{"compound": "BaCuSF", "space_group": "P4/nmm", "experiment": "a = 4.123, c = 9.033 Å", "method": "HSE", "lattice constant a [Å]": 4.117, "lattice constant c [Å]": 9.061, "density [g/cm³]": 5.449, "mean distance to the nearest neighbour [Å]": 2.531, "shortest distance between two atoms [Å]": 2.446}
{"compound": "SiSe2", "space_group": "P2_1/c, #14", "system": "rhenium replacing silicon (site 2 of 2), 1 out of 8", "method": "r2SCAN+D3(BJ)", "net spin moment of the cell [μB]": 1, "largest spin moment on one atom [μB]": 0.569}
{"compound": "Sc2TeSeCl2", "space_group": "C2/c, #15", "method": "r2SCAN+D3(BJ)", "electron effective mass [m_e]": 1.96}
{"compound": "ordered Ga0.5Al0.5Se0.5S0.5", "space_group": "P-3m1, #164", "method": "rVV10", "remark": "without LO-TO splitting", "highest zone-center phonon [cm-1]": 408}
{"compound": "WVO4(100)", "space_group": "P-42_1m, #113", "system": "9.4 Å thick film", "method": "DFT-LDA", "theoretical band gap [eV]": 0.00}
{"compound": "PuPd2", "space_group": "Fd-3m, #227", "method": "GGA-PBEsol", "theoretical band gap [eV]": 0.00}
{"compound": "ZrTe3", "space_group": "P2_1/m, #11", "system": "phosphorus replacing tellurium (site 3 of 3), 1 out of 24", "method": "rVV10", "substitution energy [eV]": 1.40}
{"compound": "MgLaCuGa", "space_group": "F-43m, #216", "system": "neutral gallium-site vacancy, 32-atom supercell, referenced to the pure elements", "method": "r2SCAN+SOC", "remark": "doubtful", "formation energy [eV]": 1.10}
{"compound": "Rb2OsO4(101)", "space_group": "I-42m, #121", "system": "5.1 Å thick film", "method": "sX-LDA", "theoretical smallest direct gap [eV]": 2.192}
{"compound": "LaBS3(100)", "space_group": "P2_1/m, #11", "system": "15.1 Å thick film", "experiment": "bulk LaBS3 (Pna21): band gap = 2.9 eV (powder, diffuse reflectance)", "method": "r²SCAN", "theoretical smallest direct gap [eV]": 1.918}
{"compound": "MoSn5", "space_group": "I4/mcm", "system": "(100) surface, 7.1 Å film", "method": "HSE", "work function [eV]": 4.31}
{"compound": "IrSnTe4", "space_group": "C2/m, #12", "method": "PET-MAD-S 1.6 (machine-learned potential)", "formation energy [eV/atom]": -0.25}
{"compound": "In3Ga2AlP6", "space_group": "Pm, #6", "method": "GGA-PBEsol", "lattice constant a [Å]": 5.665, "lattice constant b [Å]": 3.995, "lattice constant c [Å]": 12.01}
{"compound": "Zr2PS2", "space_group": "R-3m", "system": "Cl substituting for S, 1 in 14", "method": "HSE06+D3(BJ)", "substitution energy [eV]": -0.23}
{"compound": "GdZnAsO", "space_group": "P4/nmm, #129", "system": "neutral zinc-on-arsenic antisite defect, 32-atom host supercell", "method": "BEEF-vdW", "remark": "doubtful", "net spin moment of the cell [μB]": 55.89, "largest spin moment on one atom [μB]": 6.736}
{"compound": "CsRbCaH4", "space_group": "Cmcm, #63", "method": "GGA-PBEsol", "electron effective mass [m_e]": 0.73}